[PBEsol] Ga₃AlN₄ [Pm], neutral Al_Ga center (site 1 of 3), cell size N_atoms = 32: average outward displacement of the defect's nearest neighbors = -0.046 angstrom, maximum displacement of a host atom from its unrelaxed position = 0.051 angstrom
[PBE] rhombohedral BiAlO₃(112̄0) slab [R3c], 8.1 Å slab: electron affinity χ = 2.41 eV
[PBE] AlIn2GaP3As [Cm]: E_form = -0.35 eV/atom
[PBE] Ni₂AgSn [Fm3̄m], Li_Ni center, sublattice concentration 1/16: lattice constant a = 6.203 angstrom, average distance from the impurity site to the 8 nearest atoms = 2.705 angstrom, lattice volume change on a per-atom basis = 0.517 %
[PBEsol] GaIn3As4 [Pmm2]: calculated VBM–CBM gap = 0.00 eV [expt.: GaIn3As4 (alloy, F-43m): band gap = 0.57 eV (13 K, photoluminescence)]
[PBEsol] TiSi, (100) film, about 10 Å thick: electron work function = 3.02 eV
[HSEsol] rutile-type SiO₂(100) slab, 8.4 Å slab: calculated Eg (direct) = 6.610 eV [expt.: bulk SiO2 (P42/mnm): optical gap = 8.75 eV (single crystal, 290 K, optical absorption threshold)]
[LDA] In2AsSb [P3m1], (11-20) surface, 4.5 Å film: electron affinity χ = 3.86 eV